zinc telluride (ZnTe) by revPBE+D3 (remark: of the electrons alone, at long wavelengths) -> n 2.94, optical anisotropy Δn 0.000; vs expt.: refractive index 3.01 (cubic, point group -43m, single crystal, at 616 nm)
LiI [Fm-3m], on the r2SCAN+rVV10 structure by r2SCAN+rVV10 with independent particles and HSE06's gap, at 589 nm -> n 2.09, optical anisotropy Δn 0.000; vs expt.: refractive index 1.955 (at 589 nm, 298 K)
BaHo₂ZnO₅ [Pnma], at the r2SCAN+rVV10 geometry by DFT-r2SCAN (remark: of the electrons alone, at long wavelengths) -> n 2.05, optical anisotropy Δn 0.0202
potassium trimolybdate (K₂Mo₃O₁₀) [C2/c] by HSE06+D3 (remark: of the electrons alone, at long wavelengths) -> n 1.75, optical anisotropy Δn 0.0772
oldhamite (calcium sulfide) by BLYP (remark: of the electrons alone, at long wavelengths) -> n 2.19, optical anisotropy Δn 0.000
calcite calcium carbonate [R3̄c] by DFT-r2SCAN (remark: of the electrons alone, at long wavelengths) -> n 1.62, optical anisotropy Δn 0.171; vs expt.: refractive index 1.59 (293 K, average value), size of the birefringence 0.169 (calcite, single crystal, representative value for natural mineral)
beta-cadmium diphosphide [P4₃2₁2], single point on the r2SCAN geometry by r2SCAN with independent particles and G0W0's gap, at 589 nm -> n 3.24, optical anisotropy Δn 0.0906; vs expt.: refractive index 3.281 (single crystal, at 632.8 nm, along c, 293 K)
LiF [Fm-3m] by DFT-PBEsol (remark: of the electrons alone, at long wavelengths) -> n 1.45, optical anisotropy Δn 0.000; vs expt.: refractive index 1.4 (at 1060 nm, 298 K)
chalcopyrite CdGeAs2 [I-42d], on the r2SCAN+rVV10 structure by r2SCAN+rVV10 with independent particles and r2SCAN+rVV10's gap (remark: at long wavelengths) -> n 3.90, optical anisotropy Δn 0.217; vs expt.: refractive index 3.4 (crystalline, long-wavelength limit), size of the birefringence 0.1 (chalcopyrite, single crystal)
magnesium oxide (MgO) by DFT-HSE06 (remark: of the electrons alone, at long wavelengths) -> n 1.72, optical anisotropy Δn 0.000; vs expt.: refractive index 1.736 (mean index)
BaFeF₄ [Cmc2₁] by PBE+U (remark: of the electrons alone, at long wavelengths) -> n 1.58, optical anisotropy Δn 0.0423
CuB2O4 [I-42d] by BLYP (remark: of the electrons alone, at long wavelengths) -> n 2.25, optical anisotropy Δn 0.192; vs expt.: refractive index 1.75 (at 589 nm), size of the birefringence 0.0031 (at 800 nm, 293 K, static birefringence at the 1.55 eV probe energy)
orthorhombic lithium copper vanadate, structure relaxed with r2SCAN+D4 by DFT-HSE06 (remark: on the structure from r²SCAN+D4, of the electrons alone, at long wavelengths) -> n 2.06, optical anisotropy Δn 0.211
B1 strontium oxide by r2SCANh (remark: of the electrons alone, at long wavelengths) -> n 1.84, optical anisotropy Δn 0.000; vs expt.: refractive index 1.87 (average index)
α-sodium molybdate by DFT-HSE06 (remark: of the electrons alone, at long wavelengths) -> n 1.64, optical anisotropy Δn 0.000; vs expt.: refractive index 1.714 (powder, at 589 nm, grain immersion)
cubic scandium fluoride, single point on the r2SCAN geometry by DFT-HSE06 (remark: on the structure from r²SCAN, of the electrons alone, at long wavelengths) -> n 1.42, optical anisotropy Δn 0.000; vs expt.: refractive index 1.401 (at 589 nm, only one index listed)
lithium manganese phosphate (LiMnPO₄) [Pnma] by PBE+U (remark: of the electrons alone, at long wavelengths) -> n 1.72, optical anisotropy Δn 0.0198; vs expt.: refractive index 1.669 (lithiophilite, at 589 nm, least principal value), size of the birefringence 0.014 (lithiophilite, at 589 nm, approximate maximum birefringence)
scheelite-type strontium molybdate by r2SCAN0 (remark: of the electrons alone, at long wavelengths) -> n 1.80, optical anisotropy Δn 0.00102; vs expt.: refractive index 1.91 (at 589 nm)
spinel CoCr2O4 [Fd-3m] by RPBE (remark: of the electrons alone, at long wavelengths) -> n 3.21, optical anisotropy Δn 0.000
columbite cobalt niobate by DFT-HSE06 (remark: of the electrons alone, at long wavelengths) -> n 2.21, optical anisotropy Δn 0.117
YAG (YAG) [Ia3̄d], single point on the r2SCAN geometry by DFT-HSE06 (remark: on the structure from r²SCAN, of the electrons alone, at long wavelengths) -> n 1.82, optical anisotropy Δn 0.000; vs expt.: refractive index 1.83 (cubic, single crystal, at 589 nm, synthetic)
CaFeSi₂O₆ [C2/c] by HSEsol (remark: of the electrons alone, at long wavelengths) -> n 1.75, optical anisotropy Δn 0.0289; vs expt.: refractive index 1.73 (hedenbergite, at 589 nm, single value), size of the birefringence 0.025 (hedenbergite, single crystal, at 589 nm, natural mineral, gamma minus alpha)
gallium arsenide (GaAs) by r2SCANh (remark: of the electrons alone, at long wavelengths) -> n 3.28, optical anisotropy Δn 0.000; vs expt.: refractive index 3.6 (cubic -43m)
hexagonal cadmium sulfide, at the r2SCAN+rVV10 geometry by r2SCAN+rVV10 with independent particles and r2SCAN+rVV10's gap (remark: at long wavelengths) -> n 2.38, optical anisotropy Δn 0.00785; vs expt.: refractive index 2.32, size of the birefringence 0.03 (single crystal)